Sn3Se2Br2 [C2/m] by r2SCAN → least direct gap in r2SCAN, from whose bands the model starts 0.78 eV
CuBa2AsF2 [R3m] by r2SCAN → least direct gap in r2SCAN, from whose bands the model starts 0.64 eV
SbTeI [Pnma] by r2SCAN → least direct gap in r2SCAN, from whose bands the model starts 1.31 eV
spinel In2CdS4 by r2SCAN → least direct gap in r2SCAN, from whose bands the model starts 1.89 eV; vs experiment: smallest direct gap = 2.62 eV (spinel, 300 K, allowed transition, optical)
Sr2AsCl [R-3m] by r2SCAN → least direct gap in r2SCAN, from whose bands the model starts 1.76 eV
defect chalcopyrite Ga2HgTe4 by r2SCAN → least direct gap in r2SCAN, from whose bands the model starts 1.11 eV
stannite ZnCu2SiTe4 [I-42m] by r2SCAN → least direct gap in r2SCAN, from whose bands the model starts 0.58 eV; vs experiment: band gap = 1.47 eV (tetragonal)
BeCu2SiSe4 [I-4] by r2SCAN → least direct gap in r2SCAN, from whose bands the model starts 1.62 eV
2H-MoSe2 by r2SCAN → least direct gap in r2SCAN, from whose bands the model starts 1.41 eV; vs experiment: smallest direct gap = 1.42 eV (bulk)
LiSbS2 [Cc] by r2SCAN → least direct gap in r2SCAN, from whose bands the model starts 1.00 eV
B1 TlCl by r2SCAN → least direct gap in r2SCAN, from whose bands the model starts 2.59 eV; vs experiment: TlCl (Pm-3m): smallest direct gap = 3.42 eV
SnSrSe2 [P21/m] by r2SCAN → least direct gap in r2SCAN, from whose bands the model starts 0.77 eV
LiSiS [P-3m1] by r2SCAN → least direct gap in r2SCAN, from whose bands the model starts 1.07 eV
NaSbSe2 [C2/c] by r2SCAN → least direct gap in r2SCAN, from whose bands the model starts 0.97 eV; vs experiment: NaSbSe2 (Fm-3m): band gap = 1.3 eV (298 K, approximate)
Cu2GeS3 [Cmc21] by r2SCAN → least direct gap in r2SCAN, from whose bands the model starts 0.80 eV; vs experiment: Cu2GeS3 (Cc): band gap = 1.59 eV (exciton photoluminescence)
InLiTe2 [P-4m2] by r2SCAN → least direct gap in r2SCAN, from whose bands the model starts 1.33 eV; vs experiment: InLiTe2 (chalcopyrite, I-42d): band gap = 1.46 eV